First-principles data

With DFT-HSE06, we obtain for Cd5Hg3S8 in P3m1 (-2% biaxial strain in the (0001) plane) a calculated band gap of 1.21 eV.

With DFT (LDA), we obtain for orthorhombic Al2In in #59 a calculated band gap of 0.00 eV.

With DD-RSH-CAM, we obtain for LaLuY2O6 in Pm (+1% uniaxial strain along [100]) a calculated band gap of 6.66 eV.

With r²SCAN+SOC, we obtain for monoclinic CdZn3Se3Te in #8 (+3% [001] uniaxial strain, lateral dimensions fixed) a calculated band gap of 0.61 eV.

With DFT-HSE06, we obtain for orthorhombic Mg2CuIn in #65 a calculated band gap of 0.00 eV.

Calculations on cubic thorium dioxide (ThO2) in #225 (P = 3 GPa) with DFT-HSE06 yield a calculated band gap of 6.18 eV. In the lab, ThO2 (fluorite (cubic), Fm-3m) at ambient pressure shows a band gap of 5.4 eV (single crystal, spectroscopic ellipsometry).

With HSE06+D3(BJ), we obtain for rhombohedral In3GaSe3S in #160 (P = 2 GPa) a calculated band gap of 1.31 eV.

Calculations on rhombohedral LiScPb2O6 in #146 (uniaxial strain ε = +1.6% along [11-20]) with DFT-HSE06 yield a calculated band gap of 2.23 eV.

With DFT-HSE06, we obtain for orthorhombic HfTiW6 in #65 a calculated band gap of 0.00 eV.

With WC, we obtain for TiPtSi in F-43m (at 6 GPa) a calculated band gap of 0.95 eV.

Calculations on CuPdAg4 in C2/m with DFT-HSE06 yield a calculated band gap of 0.00 eV.

With B1WC, we obtain for rhombohedral Ba2LaRuO6 in #148 (+2% [0001] uniaxial strain, lateral dimensions fixed) (remark: not the ground state) a calculated band gap of 1.90 eV.

Calculations on monoclinic K2SrNi2S4 in #12 with DFT-HSE06 (remark: doubtful) yield a calculated band gap of 0.62 eV.

With DFT-HSE06, we obtain for orthorhombic La2PtCuZn4 in #38 a calculated band gap of 0.00 eV.

Calculations on Rb4Li2BiSb in Amm2 with DFT-PBEsol yield a calculated band gap of 0.56 eV.

With DD-RSH-CAM+SOC, we obtain for KTlCu4Nb2S8 in Pm (-1% biaxial strain in the (100) plane) a calculated band gap of 2.99 eV.

With BEEF-vdW, we obtain for monoclinic Cu2In2Te3S in #5 (remark: doubtful: the gap is so narrow that the bands may be crossed or inverted) a calculated band gap of 0.05 eV.

Calculations on trigonal Ga2BP3 in #156 (+2.4% [0001] uniaxial strain, lateral dimensions fixed) with DFT-PBEsol yield a calculated band gap of 0.68 eV.

Calculations on IrAl in P4/mmm with HSE12s yield a calculated band gap of 0.00 eV.

With DFT-HSE06, we obtain for monoclinic PdGeSe4 in #10 (remark: doubtful) a calculated band gap of 0.39 eV.

With DFT-HSE06, we obtain for cubic BaOsO3 (P = 8 GPa) a calculated band gap of 0.00 eV. In the lab, BaOsO3 (Pm-3m) at ambient pressure shows a band gap of 0 eV (a metal, no gap).

With HISS, we obtain for orthorhombic SrGeSn2O6 in #44 a calculated band gap of 3.07 eV.

Calculations on tetragonal La2YGa in #123 with WC yield a calculated band gap of 0.00 eV.

With DFT-HSE06, we obtain for rhombohedral HfCoNiSi3 in #160 (biaxially strained by -1% in the (0001) plane) a calculated band gap of 0.00 eV.